{"formula": "cubic iron aluminum hydride Fe3AlH", "sg": "Pm-3m", "case": "uniaxial strain ε = -1.6% along [110]", "xc": "PBEsol", "magnetic moment per atom [μB per atom]": 1.22}
{"formula": "cadmium diiodide", "case": "two-dimensional (2D) nanosheet, strained +1% along both in-plane axes", "xc": "LDA", "ionisation energy [eV]": 6.49}
{"formula": "tetragonal titanium tungsten oxide TiWO5", "sg": "I4mm", "case": "at the lattice parameters of SnWO5", "xc": "PBEsol", "theoretical electronic band gap [eV]": 0.65}
{"formula": "rhombohedral AgBrPSc", "sg": "R3m", "xc": "PBE", "theoretical electronic band gap [eV]": 1.47}
{"formula": "Ge3Si3N8", "sg": "R3", "xc": "HSE06", "theoretical minimum vertical band gap [eV]": 4.775}
{"formula": "WMoTe4", "case": "sheet, +6% uniaxial strain along a shortest lattice vector", "xc": "PBE", "directional harmonic mean hole mass ⟨1/mh*⟩⁻¹ [m_e]": 0.495, "σ2D (uniaxial, tensile positive) [N/m]": 3.678}
{"formula": "cubic magnesium cadmium indium oxide MgCdIn4O8", "sg": "F-43m", "xc": "PBE", "effective mass of electrons [m_e]": 0.20}
{"formula": "tetragonal indium gallium aluminum nitride InGa3Al2N6", "sg": "P-4m2", "case": "+3% (001) biaxial strain, out-of-plane dimension fixed", "xc": "PBE", "avg. NN distance rNN [Å]": 2.000, "shortest Ga–neighbor distance in the first coordination shell [Å]": 2.009, "first-shell Ga bond distance (max.) [Å]": 2.023}
{"formula": "monoclinic CHf2N3V2", "sg": "C2/m", "case": "ε_biax = +2% in the (100) plane", "xc": "PBEsol", "mean atomic volume [Å^3/atom]": 10.5}
{"formula": "tetragonal Ni-Cu-Al compound Ni3Cu3Al2", "sg": "P-4m2", "case": "ε_biax = -0.5% in the (110) plane", "xc": "PBEsol", "lattice strain Δd/d0 of the (110) planes [%]": 0.409}
{"formula": "orthorhombic ordered MoS1.5Te0.5", "sg": "Imm2", "case": "uniaxial strain ε = -0.8% along [100]", "xc": "PBE+D3(BJ)", "first-shell S bond distance (max.) [Å]": 2.420, "mean lateral strain ε_lat [%]": 0.150}
{"formula": "rhombohedral cadmium dichloride", "sg": "R-3m", "case": "uniaxial strain ε = -1.5% along [1-100]", "xc": "PET-OMat-S+D3(BJ) (machine-learned potential)", "mean atomic volume [Å^3/atom]": 25.1, "expt.": "unstrained CdCl2 (R-3m): volume 24.94 Å³/atom (diffraction)"}
{"formula": "monoclinic AlAuO12Sb4", "sg": "P2/m", "case": "ε_biax = +1.6% in the (010) plane", "xc": "PBE", "mean atomic volume [Å^3/atom]": 12.7}
{"formula": "RhCu2Al6", "sg": "C2/m", "case": "at 15 GPa", "xc": "MACE-MPA-0 (machine-learned potential)", "mean atomic volume [Å^3/atom]": 14.9}
{"formula": "trigonal Ga2In2SSe3", "sg": "P3m1", "xc": "GW (G0W0 from PBE)", "theoretical minimum vertical band gap [eV]": 1.254}
{"formula": "GeS4Sb2", "case": "two-dimensional (2D) nanosheet", "xc": "HSEsol", "theoretical electronic band gap [eV]": 0.30}
{"formula": "HfZr2TiO8", "sg": "C2/m", "xc": "PBEsol", "static dielectric constant κ": 98.8}
{"formula": "monoclinic AlFeO6Sb2", "sg": "C2/m", "xc": "MACE-MPA-0 (machine-learned potential)", "incompressibility [GPa]": 103}
{"formula": "AsIPdPt", "case": "two-dimensional (2D) nanosheet, strained +2% along both in-plane axes", "xc": "PBEsol", "avg. NN distance rNN [Å]": 2.563, "vertical distance between the top and bottom atoms [Å]": 3.439, "shortest As–neighbor distance in the first coordination shell [Å]": 2.405, "first-shell As bond distance (max.) [Å]": 2.405}
{"formula": "Hf2VS6", "case": "sheet", "xc": "LDA", "workfunction [eV]": 5.99}
{"formula": "tetragonal ordered Zr0.25Ti0.75O2", "sg": "P-4m2", "case": "uniaxial strain ε = -3% along [001]", "xc": "PBE", "cell parameter a [Å]": 3.895, "lattice constant c [Å]": 9.680, "ρ_calc [g cm⁻³]": 4.101, "avg. NN distance rNN [Å]": 1.970, "shortest Zr–neighbor distance in the first coordination shell [Å]": 2.028, "first-shell Zr bond distance (max.) [Å]": 2.180}
{"formula": "hexagonal dicesium telluride", "sg": "P6_3/mmc", "xc": "PET-MAD-S 1.6 (machine-learned potential)", "heat of formation [eV atom⁻¹]": -1.24, "expt.": "Cs2Te (Pnma): formation enthalpy -363 kJ/mol (at 298.15 K, by solution calorimetry)"}
{"formula": "tetragonal rubidium potassium lead iodide RbKPb2I6", "sg": "P4/mmm", "xc": "optB88-vdW", "theoretical electronic band gap [eV]": 1.31}
{"formula": "trigonal titanium(IV) oxide", "sg": "P3_221", "case": "ε_biax = -0.8% in the (0001) plane", "xc": "PBE", "lattice strain Δd/d0 of the (0001) planes [%]": 1.046}
{"formula": "B2 ruthenium monoaluminide", "sg": "Pm-3m", "case": "uniaxial strain ε = -1% along [111]", "xc": "PBE", "remark": "without LO-TO splitting", "ω_max(Γ) [cm^-1]": 324}
{"formula": "plumbous oxide", "case": "two-dimensional (2D) nanosheet", "xc": "PBEsol", "ionisation energy [eV]": 4.70}
{"formula": "PbSnBi2", "sg": "P3m1", "case": "+0.75% biaxial strain in the (0001) plane", "xc": "MS2", "DOS within ~0.2 eV of EF [states/eV per atom]": 0.294}
{"formula": "cubic barium iron tantalate", "sg": "Fm-3m", "xc": "PBE", "maximum local spin moment [Bohr magnetons]": 3.994}
{"formula": "monoclinic GeO2Zn", "sg": "C2/m", "xc": "rev-vdW-DF2", "shortest Zn–neighbor distance in the first coordination shell [Å]": 2.108, "first-shell Zn bond distance (max.) [Å]": 2.243}
{"formula": "rhombohedral BBrN2Sr2", "sg": "R-3m", "xc": "PBEsol", "wavenumber of the lowest-lying optical phonon at the Brillouin zone centre (negative if imaginary) [cm^-1]": 52.64, "orientationally averaged electronic relative permittivity εr,∞": 3.687, "orientationally averaged refractive index in the long-wavelength limit": 1.920, "refractive index difference ne − no": 0.088}
{"formula": "TaNb2C3", "sg": "P-3m1", "xc": "MACE-MPA-0 (machine-learned potential)", "heat of formation [eV atom⁻¹]": -0.58}
{"formula": "rhombohedral SbScSe2Te", "sg": "R3m", "xc": "PBE+D3(BJ)", "remark": "without LO-TO splitting", "ω_max(Γ) [cm^-1]": 255}